Simulation summary

formula, symmetry, system, theory, volume [Å^3/atom], expt.
Hf2TaNbN4, P-6m2, P-6m2 order with 40% unlike pairs, DFT-PBEsol, 10.8, -
CaZn2P2, P-3m1, +2% biaxial strain in the (0001) plane, DFT-PBEsol, 19.1, unstrained CaZn2P2 (P-3m1): volume = 19.31 Å³/atom (diffraction)
BAlAsSb, R3m, -, PET-OMat-S (machine-learned potential), 21.2, -
PbHfO2S, P4/mmm, at 5 GPa, DFT-PBEsol, 16.5, -
cubic Laves phase ScCo2, -, -, SevenNet-l3i5 (machine-learned potential), 13.6, volume = 13.63 Å³/atom (diffraction)
Ag2Cd, Immm, -2.4% biaxial strain in the (001) plane, DFT-PBE, 18.6, -
Cs2RbBiH6, Fm-3m, -, PET-MAD-S 1.6 (machine-learned potential), 23.2, -
K2P4S7, C2/c, -, DFT-PBEsol, 24.0, -
MoReS4, P-6m2, -, rev-vdW-DF2, 17.6, -
ScBN2, P3m1, at 4 GPa, DFT-PBE, 10.0, -
cryolite-type sodium hexafluoroindate, -, -, DFT-r2SCAN, 13.2, -
Ta5N6, P63/mcm, -, PET-OMAD-S (machine-learned potential), 10.9, volume = 10.92 Å³/atom (diffraction)